crystal  symmetry  case  theory  remark  result  lab value
Li2HfWO6  R3  -4.5% [0001] uniaxial strain  SevenNet-0 (machine-learned potential)  -  strain energy 11.54 meV per atom; uniaxial normal stress (compression negative) -7.195 GPa  -
Mg2ZrTiO6  I4mm  -  LDA  -  electron effective mass 0.51 m_0  -
Co2Pt3Al5  Cmmm  -  PBEsol  -  density ρ 10.54 g/cm³; avg. NN distance rNN 2.511 Å; a 4.152 Å; lattice constant b 20.71 Å; lattice parameter c 3.072 Å; mean Pt-site bond distance (CN = 8) 2.619 Å  -
CdMnS2  Cm  +2.4% [100] uniaxial strain  PBE0  -  maximum atom-resolved spin moment 4.460 Bohr magnetons  -
BiAsSe2Te  R3m  -  PBE+D3(BJ)  -  electron effective mass 0.12 m_0  -
CaMg4Y  P-6m2  under biaxial strain of -1.6% in the (0001) plane  PET-OMat-S (machine-learned potential)  -  strain energy 3.369 meV per atom; mean in-plane normal stress in the tension-positive convention -1.301 GPa  -
NbW2MoS8  Imm2  -4.5% uniaxial strain along [001]  PBE+D3(BJ)  -  a 3.231 Å; lattice constant b 24.02 Å; lattice parameter c 5.280 Å; density ρ 6.589 g/cm³; avg. NN distance rNN 2.386 Å; shortest W–neighbor distance in the first coordination shell 2.379 Å  -
Sc2InN3  I4/mmm  -  LDA  -  lowest optical phonon frequency at Γ (imaginary shown as negative) 132.0 cm-1  -
PbMg3S2Se2  Cmm2  in the CdMg3S2Se2 lattice  HSE06@PBE  -  computed Eg (direct) 2.297 eV  -
ZrGeSi2O8  P2/m  +2% biaxial strain in the (100) plane  PBE0@PBE  -  computed Eg (direct) 4.242 eV  -
GeSi3O8  Immm  -  HSE06@PBE  -  computed E_gap 5.57 eV  -
NiFeCo  I4mm  -  MEAM (force field)  -  cell volume per atom 11.3 Å3/atom  -
Ta4Mo2RuCo  R-3m  -  MACE-MPA-0 (machine-learned potential)  -  bulk modulus 274 GPa  -
Zr3HfO8  P-4m2  +3% biaxial strain in (110), no Poisson relaxation  PBEsol  -  computed Eg (direct) 4.013 eV  -
BaAg2SnS4  I222  -  PBE0@PBE  -  computed Eg (direct) 2.753 eV  -
EuMnCoAs2  I-4m2  +1.2% [110] uniaxial strain  PBEsol  -  computed E_gap 0.00 eV  -
Sb4Se3S3  Pmn2_1  -2.4% biaxial strain in (010), no Poisson relaxation  PBE0@PBE  doubtful: the k-points may have missed a band edge, or a crossing of bands  computed E_gap 1.77 eV  Sb4Se3S3 (alloy, Pnma): band gap = 1.33 eV (nanostructure, optical absorption)
AlIn3P4  P-43m  -  PBE  -  harmonic mean of the directional hole effective masses 0.199 m_0  -
CoNiSnSi  P4mm  under biaxial strain of -0.5% in the (001) plane  AM05  -  computed E_gap 0.00 eV  -
InAl4P5  R3m  -3% uniaxial strain along [0001], other dimensions held  PBE  -  avg. NN distance rNN 2.359 Å; shortest Al–neighbor distance in the first coordination shell 2.326 Å; longest Al–X distance (X = first-shell neighbor) 2.392 Å  -
Mn2NH  R-3m  -  HSEsol  -  total magnetic moment per atom 1.57 μ_B/atom  -
ZrTa8AlC6  P-6m2  -  PBEsol  -  E_f -0.60 eV/atom  -
PdBr2  C2/c  +3.6% shear strain between [001] and [010]  GW (G0W0 from LDA)  -  computed Eg (direct) 1.972 eV  -
defect chalcopyrite CdGa2Se4  -  under biaxial strain of -0.5% in the (001) plane  PBE  -  out-of-plane strain ε⊥ for the (001) orientation 0.543 %  -